DFT results

cubic RbK2P in Fm-3m, No. 225 by QSGW -> calculated VBM–CBM gap 2.68 eV
monoclinic Ta3Al3Bi4 in C2/m, No. 12 by r2SCAN+rVV10 -> calculated VBM–CBM gap 0.00 eV
triclinic BiInSe3 in P1, No. 1, non-spin-polarized by r2SCAN+rVV10 -> calculated VBM–CBM gap 1.02 eV [experiment: BiInSe3 (alloy, R-3m): band gap = 0.85 eV (film, optical)]
tetragonal Mg5Te4S in I-4, No. 82, start: r²SCAN by GW (G₀W₀@r2SCAN) -> calculated VBM–CBM gap 4.13 eV
triclinic RuIrSn6 in P-1, No. 2 by r²SCAN -> calculated VBM–CBM gap 0.00 eV
tetragonal BaY2S4 in P-4m2, No. 115 by HSE -> calculated VBM–CBM gap 1.25 eV
monoclinic AlIr(OH)6 in P21, No. 4 by HSE -> calculated VBM–CBM gap 4.70 eV
β-TeO3 by HSE -> calculated VBM–CBM gap 3.02 eV [experiment: band gap = 3.25 eV (VF3-type rhombohedral (phase I, beta-TeO3), powder)]
P2S7 in P-1 by HSE -> calculated VBM–CBM gap 2.73 eV
monoclinic Al5BiP4 in P21, No. 4 by r2SCAN+rVV10 -> calculated VBM–CBM gap 1.87 eV
monoclinic SrNi4Si in C2/m, No. 12 by r²SCAN -> calculated VBM–CBM gap 0.00 eV
MgCoC in P2/m by r²SCAN -> calculated VBM–CBM gap 0.00 eV
orthorhombic Ge3N4 in Fddd, No. 70 by HSE -> calculated VBM–CBM gap 3.26 eV
triclinic Na4WSe4S in P-1, No. 2 by r²SCAN -> calculated VBM–CBM gap 0.86 eV
orthorhombic Li2Co2Rh2Ga5 in Cmcm, No. 63 by GGA-PBEsol -> calculated VBM–CBM gap 0.00 eV
tetragonal Ge2SiS6 in P42/m, No. 84 by r2SCAN+rVV10 -> calculated VBM–CBM gap 2.18 eV